Calculated properties

| crystal | symmetry | case | theory | remark | result | measured |
|---|---|---|---|---|---|---|
| AsIn₃Sb₂ | Imm2 | ε_[100] = +1.5%, uniaxial | GGA-PBEsol | - | strain energy E_s 1.145 meV atom⁻¹; tension-positive uniaxial stress 0.777 GPa | - |
| cubic F₃MnRb | - | - | r²SCAN | - | volume 15.1 Å³ per atom | - |
| Mo₃N₆WZr₂ | P3m1 | biaxially strained by +2% in the (11-20) plane | GGA-PBEsol | - | near-Fermi-level density of states (DOS, window half-width ≈ 0.4 eV) 0.379 states/eV per atom; strain energy E_s 17.38 meV atom⁻¹; mean in-plane stress σ_∥ (positive = tensile) 13.18 GPa | - |
| Hf3N2O3 | Cmcm | -0.75% uniaxial strain along [100] | PET-MAD-S 1.6 (machine-learned potential) | - | volume 13.9 Å³ per atom | - |
| AlCdInO₄ | R3m | - | SevenNet-0 (machine-learned potential) | - | formation energy from the elements -1.91 eV atom⁻¹ | - |
| Ge₂NbTi | Amm2 | biaxially strained by +0.75% in the (100) plane | GGA-PBE | - | volume 16.9 Å³ per atom | - |
| AlMn₃ | I4/mmm | biaxially strained by +2% in the (001) plane | optB86b-vdW | - | net magnetic moment μ 0.27 μB per atom | - |
| INa | Fm-3m | - | r²SCAN | - | unit cell dimension a 6.451 Å; mass density 3.709 g/cm^3; mean NN distance 3.225 Å | a = 6.47 Å (298 K), density 3.67 g/cm³ (undoped) |
| pyrochroite H₂MnO₂ | - | - | rev-vdW-DF2 | not the ground state | volume 8.8 Å³ per atom | volume 8.20 Å³/atom (300 K, diffraction) |
| Hf₂SSe₂Te | P3m1 | biaxially strained by -1.2% in the (0001) plane | PBE+D3(BJ) | - | calculated VBM–CBM gap 0.00 eV | - |
| GeHfO₆Si | P2 | - | PW91 | doubtful: it includes the strain energy of another functional's geometry | formation energy from the elements -2.51 eV atom⁻¹ | - |
| NiPt | R-3m | uniaxial ε_[0001] = +2.4%, ε_⊥ = 0 | DFT-LDA | - | net magnetic moment μ 0.46 μB per atom | unstrained Ni0.5Pt0.5 (alloy, Fm-3m): saturation moment per atom 0.22 μB (average moment per atom) |
| B₈CoMn | P2/m | biaxially strained by +3% in the (001) plane | GGA-PBE | - | near-Fermi-level density of states (DOS, window half-width ≈ 0.2 eV) 0.355 states/eV per atom; degree of spin polarisation around E_F 3.17 %; maximum site-projected spin moment 0.600 Bohr magnetons; strain energy E_s 18.59 meV atom⁻¹; mean in-plane stress σ_∥ (positive = tensile) 13.22 GPa | - |
| LiNiO₂ | C2/m | - | SCAN | doubtful: it includes the strain energy of another functional's geometry | relative total energy (R-3m phase taken as zero) -18.38 meV atom⁻¹ | - |
| BrGeI₂Rb | Cm | - | WC | doubtful: it includes the strain energy of another functional's geometry | formation energy from the elements -1.03 eV atom⁻¹ | - |
| Ag | - | ε_[110] = +2.4%, uniaxial | SCC-DFTB (tight binding) | doubtful: the differences between the cells may be largely numerical noise or rounding | near-Fermi-level density of states (DOS, window half-width ≈ 0.2 eV) 0.340 states/eV per atom; Fermi-surface average of v_F 11.66 10⁵ m/s | - |